First-principles data

compound & space group & theory & shear modulus [GPa] & Young's modulus [GPa] & Poisson ratio & density [g/cm³] & hydrostatic bulk modulus [GPa] & universal anisotropy index & experiment \\
\hline
trititanium aluminide & Pm-3n, cubic & DFT-r2SCAN & 60.7 & 154 & 0.27 & 4.21 & 111 & 0.07 & Ti3Al (P63/mmc): shear modulus = 59 GPa, Poisson's ratio = 0.31 (polycrystal, 298 K), density = 4.2 g/cm³, bulk modulus = 113 GPa; Ti3Al (α2, P63/mmc): Young's modulus = 145 GPa \\